{"formula": "Au3VTe4", "sg": "P-43m", "xc": "HISS", "elastic tensor component C44 [GPa]": 14.45, "isotropic Poisson ratio (VRH)": 0.285, "longitudinal sound velocity vl (polycrystalline) [km s⁻¹]": 2.522, "polycrystalline transverse sound velocity [km s⁻¹]": 1.383, "Debye temperature derived from elastic moduli [K]": 145.8}
{"formula": "SnO2", "sg": "P42/nmc", "xc": "r²SCAN+D3(BJ)", "cell volume per atom [Å³/atom]": 11.3, "experiment": "SnO2 (P42/mnm): volume = 11.92 Å³/atom (diffraction)"}
{"formula": "cubic LiMgHgSb", "sg": "F-43m, #216", "xc": "DFT (PBEsol)", "lowest q = 0 optical phonon frequency ν_opt (minus sign if imaginary) [1/cm]": 68.22}
{"formula": "PbSnSe2", "sg": "P4/mmm", "case": "+0.8% biaxial strain in the (001) plane", "xc": "PET-OMAD-S (machine-learned potential)", "total energy per atom referenced to zero strain [meV/atom]": 1.400, "average of the two in-plane principal stresses (tension taken as positive) [GPa]": 1.002}
{"formula": "tetragonal Ta2VAlN2", "sg": "P4/nmm, #129", "xc": "HSE06 hybrid DFT", "cell volume per atom [Å³/atom]": 11.7}
{"formula": "rhombohedral PbCd5S6", "sg": "R3, #146", "xc": "SevenNet-0 (machine-learned potential)", "remark": "without LO-TO splitting", "highest optical phonon frequency at Γ [1/cm]": 267}
{"formula": "tetragonal ZnAl2SnN4", "sg": "I-42m, #121", "xc": "BEEF-vdW", "remark": "without LO-TO splitting", "highest optical phonon frequency at Γ [1/cm]": 648}
{"formula": "marcasite-type ruthenium diarsenide", "case": "+1% uniaxial strain along [001]", "xc": "r2SCAN meta-GGA", "remark": "without LO-TO splitting", "highest optical phonon frequency at Γ [1/cm]": 302}
{"formula": "tetragonal CaRh2TlSn", "sg": "I4mm, #107", "case": "at 5 GPa", "xc": "OFR2", "cell volume per atom [Å³/atom]": 20.6}
{"formula": "PdF4", "sg": "Fdd2", "xc": "DFT-LDA", "calculated E_gap [eV]": 0.80}
{"formula": "rhombohedral BeHg4S3Te2", "sg": "R3m, #160", "xc": "PET-MAD-S 1.6 (machine-learned potential)", "G_VRH [GPa]": 15.86, "isotropic Young's modulus in the Voigt–Reuss–Hill (VRH) scheme [GPa]": 43.03, "elastic tensor component C11 [GPa]": 69.42, "elastic tensor component C12 [GPa]": 39.03, "elastic tensor component C13 [GPa]": 35.72, "elastic tensor component C33 [GPa]": 92.33}
{"formula": "YCuZnAl2", "sg": "I4mm", "xc": "DFT (PBEsol)", "density of states within about 0.2 eV of the Fermi energy [states/eV per atom]": 0.397, "G_VRH [GPa]": 52.86, "isotropic Young's modulus in the Voigt–Reuss–Hill (VRH) scheme [GPa]": 134.0, "elastic tensor component C11 [GPa]": 165.7, "elastic tensor component C12 [GPa]": 43.01, "elastic tensor component C13 [GPa]": 76.61}
{"formula": "tetragonal GdIr2Ga2", "sg": "I4/mmm, #139", "xc": "AM05+U", "net magnetization [μ_B/atom]": 1.44}
{"formula": "monoclinic LaIn2BiTe2S2", "sg": "P2/m, #10", "xc": "DFT (PBEsol)", "remark": "doubtful: the cell and its end members may not have kept one structure", "enthalpy of mixing ΔH_mix from the P2/m end members LaIn2BiTe4 and LaIn2BiS4 [meV/atom]": 30.36}
{"formula": "γ-trisilicon tetranitride", "sg": "Fd-3m, #227", "case": "+2% biaxial strain in the (111) plane", "xc": "MACE-MPA-0 (machine-learned potential)", "remark": "without LO-TO splitting", "highest optical phonon frequency at Γ [1/cm]": 899, "experiment": "unstrained Si3N4 (beta, P63/m): highest zone-centre phonon = 1045 cm⁻¹ (ceramic, 300 K, micro-Raman)"}
{"formula": "trigonal WMoSi2C4", "sg": "P3m1, #156", "xc": "PBEsol+SOC", "calculated E_gap [eV]": 0.00}
{"formula": "tetragonal HgBeC4N4S4", "sg": "I-4, #82", "xc": "r2SCAN meta-GGA", "E_form [eV/atom]": -0.09}
{"formula": "tetragonal NbPt2Ag", "sg": "P4/mmm, #123", "xc": "r²SCAN+SOC", "density of states within about 0.2 eV of the Fermi energy [states/eV per atom]": 0.644, "⟨vF⟩ [10⁵ m/s]": 3.934}
{"formula": "rhombohedral Hg2Cd3S4Se", "sg": "R3m, #160", "case": "+3% biaxial strain in the (0001) plane", "xc": "DFT (PBEsol)", "cell volume per atom [Å³/atom]": 26.4}
{"formula": "CaNiGeSi2", "sg": "I4mm", "xc": "PET-OMat-S (machine-learned potential)", "remark": "without LO-TO splitting", "highest optical phonon frequency at Γ [1/cm]": 341}
{"formula": "antifluorite dilithium oxide", "xc": "r²SCAN+D3(BJ)-ATM", "lowest q = 0 optical phonon frequency ν_opt (minus sign if imaginary) [1/cm]": 474.9, "one-third of the trace of the high-frequency dielectric tensor": 2.733, "orientationally averaged refractive index in the long-wavelength limit": 1.653, "birefringence (ne − no)": 0.000, "experiment": "electronic permittivity = 2.68 (infrared reflectivity), refractive index = 1.644 (at 589.3 nm, 293 K)"}
{"formula": "hexagonal Ir2Si", "sg": "P-62m, #189", "case": "on the lattice of Pt2Si", "xc": "r2SCAN meta-GGA", "lowest q = 0 optical phonon frequency ν_opt (minus sign if imaginary) [1/cm]": -78.08}
{"formula": "PtTeO4", "sg": "I-4", "xc": "PET-MAD-S 1.6 (machine-learned potential)", "cell volume per atom [Å³/atom]": 15.1}
{"formula": "monoclinic Sr3Ca3Ag4Zn2", "sg": "C2/m, #12", "xc": "DFT (PBEsol)", "E_form [eV/atom]": -0.20}
{"formula": "YBiCu2O4", "sg": "P-3m1", "case": "1 + 1 superlattice", "xc": "HSE06 hybrid DFT", "50th-percentile optical transition energy [eV]": 7.184}
{"formula": "rhombohedral Hf2PtNiGe2", "sg": "R3m, #160", "xc": "SCAN+rVV10", "E_form [eV/atom]": -1.06}
{"formula": "monoclinic Al3P2Sb", "sg": "Cm, #8", "case": "on the lattice of Ga3P2Sb", "xc": "PET-OMAD-S (machine-learned potential)", "lowest q = 0 optical phonon frequency ν_opt (minus sign if imaginary) [1/cm]": 52.73}
{"formula": "rhombohedral Ge2Pb7C", "sg": "R3m, #160", "xc": "DFT-LDA", "cell volume per atom [Å³/atom]": 29.8}
{"formula": "tialite (dialuminium titanium pentaoxide)", "case": "+2.4% uniaxial strain along [010], other dimensions held", "xc": "rigid-ion Morse (force field)", "remark": "doubtful: it relaxed to a cell whose proportions differ from the given one's by over 8%", "total energy per atom referenced to zero strain [meV/atom]": 5.203, "stress along the uniaxial loading direction (positive for tension) [GPa]": 6.577}
{"formula": "Hf2TiSe6", "sg": "R-3", "xc": "vdW-DF2", "cell volume per atom [Å³/atom]": 27.1}
{"formula": "ZnHgSeTe", "sg": "Cm", "xc": "WC", "remark": "doubtful: it includes the strain energy of another functional's geometry", "E_form [eV/atom]": -0.24}
{"formula": "L10 NiFe", "case": "+3% uniaxial strain along [100], other dimensions held", "xc": "r2SCAN meta-GGA", "mean nearest-neighbour (NN) spacing [angstrom]": 2.516, "shortest center-to-vertex distance in the Fe coordination polyhedron [angstrom]": 2.516, "maximum distance from Fe to its first-shell neighbors [angstrom]": 2.592}